crystal; space group; method; cell volume per atom [Å3/atom]; expt.
PtCuAg2 intermetallic; P4mm; r²SCAN; 15.3; -
ErCu(TeO3)2Br; P2_1/c; r2SCAN+U; 16.8; volume 16.88 Å³/atom (293 K, diffraction)
TlAuH2Cl8; P-1; r2SCAN+rVV10; 24.6; -
Ti3Rh4In intermetallic; R-3m; r²SCAN; 15.4; -
Y2PtAl8; P4/mmm; r²SCAN; 18.6; -
ytterbium ruthenium rhodium germanide YbRuRhGe2; I-4m2; r²SCAN; 17.6; -
Rb6(AsF6)F6; R-3; r²SCAN; 24.1; -
La2MgRh3Ga4; P-4m2; r²SCAN; 19.6; -
Y4SbTe2S; P2/m; r2SCAN+rVV10; 27.1; -
La2Zn3 intermetallic; Cmcm; r²SCAN; 24.4; -
BaPdPtAl intermetallic; R3m; r²SCAN; 23.6; -
barium yttrium copper oxide Ba6Y3Cu9O20; Pmmm; r²SCAN; 13.7; -
C12H15F3N4O2Sn; P-1; r2SCAN+rVV10; 9.2; -
Ag7Te6F31; P1; r²SCAN; 14.8; -
Ag3GeF9; C2/c; r²SCAN; 14.7; -
Ti3Mn2Co intermetallic; P4/mmm; r²SCAN; 13.2; -
Ba6As2NS; P2_1/c; r2SCAN+rVV10; 34.2; -
NdMgGa intermetallic; P-62m; r²SCAN; 24.2; volume 24.05 Å³/atom (diffraction)
Gd6Ni2Sn intermetallic; Immm; r²SCAN; 26.1; -
K3Pu3TeS8; R-3m; r2SCAN+rVV10; 28.1; -
LiSn3Cl7; C2221; r2SCAN+rVV10; 27.8; -
La7Fe2Bi3 intermetallic; Cmmm; r2SCAN+rVV10; 29.3; -
cobalt(II) carbonate; R-3c; r2SCAN+U; 9.4; volume 9.37 Å³/atom (diffraction)
YHBrCl; R3m; r2SCAN+rVV10; 20.8; -
GdIrH3; Cmcm; r²SCAN; 10.4; -
lithium thulium oxide; Pnma; r²SCAN; 11.7; -
CuSn(PO4)2; P2_1/m; r2SCAN+U; 11.9; -
RhSn intermetallic; P6/mmm; r²SCAN; 19.4; RhSn (P213): volume 16.90 Å³/atom (diffraction)
Zr2Co3Pt3 intermetallic; Pmmm; r²SCAN; 14.7; -
NiSc2NpO8; C2/m; r2SCAN+U; 12.0; -
Na2TlCeSe4; P2/m; r2SCAN+rVV10; 26.1; -
NaAg2SbS4; I-42m; r2SCAN+rVV10; 24.8; -